Calculated properties

Compound; Space group; Functional; V/N [Å³/atom]; lab value
manganese disulphide; P-3m1; rev-vdW-DF2; 17.0; MnS2 (Pa-3): volume 18.76 Å³/atom (diffraction)
V2HfC2; R-3m; GGA-PBEsol; 11.4; -